Computed values

Ge2WCrTe6, sheet, +4.8% biaxial strain in its plane | PBEsol (remark: doubtful) | total magnetic moment per atom 0.56 μB per atom
Bi2MnS4, ultrathin sheet, biaxial strain ε∥ = -0.5% | AM05 | total magnetic moment per atom 0.71 μB per atom
Co2FeMnNi4 in C2/m, No. 12, -2.4% axial strain in the [001] direction | PBEsol | total magnetic moment per atom 1.30 μB per atom
S2V, ultrathin sheet, biaxial strain ε∥ = -1.2% | PBEsol (remark: doubtful) | total magnetic moment per atom 0.04 μB per atom
NiO, ultrathin sheet | PBEsol (remark: doubtful) | total magnetic moment per atom 0.57 μB per atom
pyrochroite H2MnO2 in P-3m1, No. 164 | revTPSS (remark: not the ground state) | total magnetic moment per atom 1.00 μB per atom
Co3Fe5 in Cmmm, No. 65, +1.5% (001) biaxial strain, out-of-plane dimension fixed | PBE | total magnetic moment per atom 2.28 μB per atom
MnFe2Co in P3m1 | PBE | total magnetic moment per atom 0.38 μB per atom
BaFe2O6Zr in P4/mmm, No. 123 | r²SCAN (remark: doubtful) | total magnetic moment per atom 0.79 μB per atom
CoFe6Mn in P4/mmm, No. 123 | TPSS | total magnetic moment per atom 2.04 μB per atom
Ag2MnO4Sn in Pc, No. 7 | PBE+U | total magnetic moment per atom 0.00 μB per atom
FeNi2 in Cmcm, No. 63 | LDA | total magnetic moment per atom 1.36 μB per atom [measured: FeNi2 (alloy, Fm-3m): saturation moment per atom = 1.444 μB (2 K, SQUID)]
CoPd in R-3m, No. 166 | WC | total magnetic moment per atom 1.10 μB per atom [measured: CoPd (Fm-3m): saturation moment per atom = 1.16 μB (extrapolated to 0 K and infinite field, magnetic induction)]
rock-salt CrN in Fm-3m | PBE (remark: not the ground state) | total magnetic moment per atom 1.23 μB per atom
Mn2O6TiZr in R3, No. 146, (0001) plane strained biaxially by +1.2% | HSE06 (remark: not the ground state) | total magnetic moment per atom 1.00 μB per atom
CaFe2Te4 in Imma, No. 74 | PBE | total magnetic moment per atom 0.00 μB per atom
MnNiO4Pd2 in C2/m, No. 12, constrained to the Pd2CoNiO4 lattice | r²SCAN | total magnetic moment per atom 0.61 μB per atom
PbSb2O6-type NiO6Sb2 | LDA | total magnetic moment per atom 0.22 μB per atom
BiMn2O6Sc in R3, No. 146, (0001) plane strained biaxially by -0.8% | HSE06 | total magnetic moment per atom 0.80 μB per atom
BaMn2O6Sr in Fm-3m, No. 225 | PBEsol (remark: not the ground state) | total magnetic moment per atom 0.60 μB per atom
La2VCrO6 in P4/mmm | TPSS | total magnetic moment per atom 0.50 μB per atom
Mo2NbReS8 in P-6m2, No. 187, (0001) plane strained biaxially by -1% | PBE+D3(BJ) | total magnetic moment per atom 0.04 μB per atom
N4Ru2TiZr in Cmmm, No. 65, pressure: 2 GPa | LDA | total magnetic moment per atom 0.00 μB per atom
LaNaO6Ru2 in Imm2, No. 44 | optB88-vdW | total magnetic moment per atom 0.33 μB per atom
AlFePtRh in Pmmm, No. 47, +1% axial strain in the [010] direction | PBEsol | total magnetic moment per atom 0.95 μB per atom
CdCuGeO6Si in R3, No. 146 | r²SCAN | total magnetic moment per atom 0.10 μB per atom
Co4Pb2Sr in Fmmm, No. 69 | PBE | total magnetic moment per atom 0.00 μB per atom
CrMnO4 in P21/m, No. 11, +0.8% axial strain in the [001] direction | PBEsol | total magnetic moment per atom 0.83 μB per atom [measured: unstrained Mn0.5Cr0.5O2 (alloy, orthorhombically distorted rutile, CaCl2 type, Pnnm): saturation moment per atom = 0.107 μB]
NiF2 in P42/mnm, on the lattice of VF2 | r²SCAN | total magnetic moment per atom 0.67 μB per atom
Co6RhRu in Pmm2, No. 25, +5.4% shear deformation between [010] and [001] | LDA | total magnetic moment per atom 1.11 μB per atom
Fe7Ni in C2/m, +1.6% uniaxial strain along [100], other dimensions held | PBE | total magnetic moment per atom 2.26 μB per atom
L12 Fe3Pt in Pm-3m, No. 221, -2% axial strain in the [001] direction | LDA | total magnetic moment per atom 1.88 μB per atom [measured: unstrained Fe0.75Pt0.25 (alloy, Fm-3m): saturation moment per atom = 2.27 μB (experiment)]